DFT results

Q: What does PBE give for the (0001) surface of hcp Au (space group P63/mmc) (17.1 Å film)?
A: The calculated electronic band gap is 0.0 eV.
When bulk Au (Fm-3m) is measured, the band gap is 0 eV (a metal, no gap).

Task: estimate the HSE06 result for the (112̄0) face of 3R-RhAgO₂ (9.3 Å film).
Answer: calculated electronic band gap 1.3 eV
Measurements on RhAgO2 (R-3m) find an optical gap of 1.7 eV (the onset of absorption, at an unstated temperature, by diffuse reflectance, on a powder in KBr).

Q: What does r²SCAN+rVV10 give for the (110) face of CuAu-type BiNa (9.6 Å film)?
A: The calculated electronic band gap is 0.0 eV.
Measurements on bulk BiNa (L1_0, P4/mmm) find a band gap of 0 eV (a metal, no gap).

Q: What does HSE06@PBE give for AlAgLi₂N₂ (space group Pmn2₁)?
A: The calculated electronic band gap is 1.4 eV.

Task: estimate the GLLB-SC result for InRbTe₂ (space group I4/mcm).
Answer: calculated electronic band gap 2.1 eV

Q: What does r2SCAN give for the (110) face of Pb₂SSe (space group P4mm) (18.4 Å film)?
A: The calculated electronic band gap is 1.3 eV.
Experimentally, bulk PbS0.5Se0.5 (alloy, Fm-3m) has a band gap of 0.33 eV (300 K).

Q: What does AM05 give for the (100) surface of In5Sb4Bi (space group Imm2) (9.3 Å film)?
A: The calculated electronic band gap is 0.8 eV.

Q: What does PBEsol give for the (110) face of half-Heusler PtMgSb (9.0 Å film)?
A: The calculated electronic band gap is 0.0 eV.

Task: estimate the HSE06@PBE result for a freestanding sheet of diarsenic trioxide (As₂O₃) (space group P2₁/c) (1 layer).
Answer: calculated electronic band gap 5.2 eV
Experiment gives bulk As2O3 (monoclinic, P21/c) a band gap of 4.0 eV.

Q: What does r2SCAN give for rhombohedral molybdenum(IV) sulfide?
A: The calculated electronic band gap is 0.9 eV.

Q: What does LDA give for a freestanding sheet of GaInSe₂ (space group R3m) (4 layers)?
A: The calculated electronic band gap is 0.5 eV.

Task: estimate the MS2 result for AsTaO₄ (space group Pc).
Answer: calculated electronic band gap 2.8 eV